[MGGAC] AgCdF3 in Pm-3m (remark: doubtful): hole effective mass (harmonic mean over directions) = 1.003 m_0
[DFT-HSE06] ordered MgGeSb1.5P0.5 in C2, #5 (remark: doubtful: it includes the strain energy of another functional's geometry): enthalpy of formation = -0.18 eV per atom
[DFT-HSE06] Rb2Cd2AsBi in P4mm, #99: calculated minimum direct band gap = 0.387 eV
[DFT-PBEsol] Hf2GeSiO8 in P2/m, on the lattice of Hf2SnSiO8: hole effective mass (harmonic mean over directions) = 1.762 m_0
[DFT-HSE06] CuV2O6 (copper metavanadate) in P-1, #2, -0.8% biaxial strain in the (001) plane: a = 3.567 Å, unit cell dimension b = 5.022 Å, c = 6.824 Å, ρ_calc = 3.717 g/cm^3, ⟨d_NN⟩ = 1.717 Å, shortest V–neighbor distance in the first coordination shell = 1.628 Å; vs measured: CuV2O6 (triclinic, P-1): a = 9.168, b = 3.543, c = 6.478 Å (crystal structure determination, on the paper's own axes)
[DFT-r2SCAN] Ti4IrAl5 intermetallic in P4/mmm, #123: enthalpy of formation = -0.56 eV per atom
[DFT-HSE06] TiNiGe half-Heusler, +2.4% uniaxial strain along [111]: calculated band gap = 0.77 eV
[HSE06+D3(BJ)] PBr5 in P4/nmm (remark: doubtful: it includes the strain energy of another functional's geometry): enthalpy of formation = -0.42 eV per atom; vs measured: PBr5 (Pbcm): formation enthalpy = -64.5 kcal/mol (relative to white phosphorus)